DFT results

Within PET-OMAD-S (machine-learned potential), Ba4PBiO (I4mm) is found to have a cell volume per atom of 34.2 A^3/atom.

ordered Mg0.5Hg0.5O (R-3m) was studied in PET-OMAD-S (machine-learned potential), where its cell volume per atom equals 13.3 A^3/atom.

Zr4In (I4/m) was studied in DFT-PBEsol, where its cell volume per atom equals 21.9 A^3/atom.

Within rev-vdW-DF2, TaRu2Ge (Fm-3m) is found to have a cell volume per atom of 14.9 A^3/atom.

Within DFT-r2SCAN, cubic aluminium nitride (F-43m) (biaxially strained by -1.5% in the (001) plane) is found to have a cell volume per atom of 10.3 A^3/atom. In experiments on unstrained AlN (P63mc), the volume is 10.43 Å³/atom (diffraction).

Within optB86b-vdW, Pb2CuO4 (I4/mmm) is found to have a cell volume per atom of 13.0 A^3/atom.

Within DFT-PBEsol, ordered Sn0.5Ge0.5C (Cmmm) is found to have a cell volume per atom of 14.5 A^3/atom.

Within r²SCAN+D3(BJ)-ATM, TiMoS2Te2 (P3m1) is found to have a cell volume per atom of 22.6 A^3/atom.

Within DFT-PBEsol, Zr2Ni2Sn (Cmmm) is found to have a cell volume per atom of 17.1 A^3/atom. In experiments on Zr2Ni2Sn (P4/mbm), the volume is 17.05 Å³/atom (diffraction).

Cd3Hg2STe4 (Imm2) was studied in PET-OMAD-S (machine-learned potential), where its cell volume per atom equals 32.3 A^3/atom.

Within TM, Zr3TiC (Pm-3m) is found to have a cell volume per atom of 18.8 A^3/atom.

Within SCAN+rVV10, RbRhF6 (R-3m) is found to have a cell volume per atom of 15.2 A^3/atom.

Within DFT-HSE06, TaSnSe2 (P-6m2) is found to have a cell volume per atom of 23.3 A^3/atom.

Within optB88-vdW, NbAu2 (P6/mmm) (at p = 12 GPa) is found to have a cell volume per atom of 16.6 A^3/atom. Experimentally, NbAu2 (P6/mmm) at ambient pressure has a volume of 16.89 Å³/atom (diffraction).

Within PET-OMAD-S (machine-learned potential), ordered MoAs0.25P1.75 (P3m1) is found to have a cell volume per atom of 16.2 A^3/atom.

Sc3CuIn3Si2 (P-62m) was studied in DFT-HSE06, where its cell volume per atom equals 19.2 A^3/atom.

Within DFT-r2SCAN, hexagonal gallium monophosphide (at p = 2 GPa) is found to have a cell volume per atom of 19.8 A^3/atom. Measurements on GaP (F-43m) at ambient pressure find a volume of 20.24 Å³/atom (diffraction).

Within DFT-PBEsol, rock-salt ScS (Fm-3m) is found to have a cell volume per atom of 17.0 A^3/atom. As measured, ScS (Fm-3m) has a volume of 17.23 Å³/atom (diffraction).

Within DFT-PBEsol, CuPt4Al5 (P4/m) is found to have a cell volume per atom of 14.1 A^3/atom.

NaInTiF6 (P312) was studied in LDA+U (remark: doubtful: it relaxed to a cell whose proportions differ from the given one's by over 8%), where its cell volume per atom equals 15.6 A^3/atom.

Within DFT-r2SCAN, CaNbO3 (Imma) is found to have a cell volume per atom of 12.3 A^3/atom.

BaLaZn4 (P6/mmm) was studied in DFT-HSE06, where its cell volume per atom equals 26.3 A^3/atom.

WZrC2 (P-6) was studied in DFT-HSE06, where its cell volume per atom equals 12.0 A^3/atom.

YAg3P (P4mm) was studied in mBEEF, where its cell volume per atom equals 19.7 A^3/atom.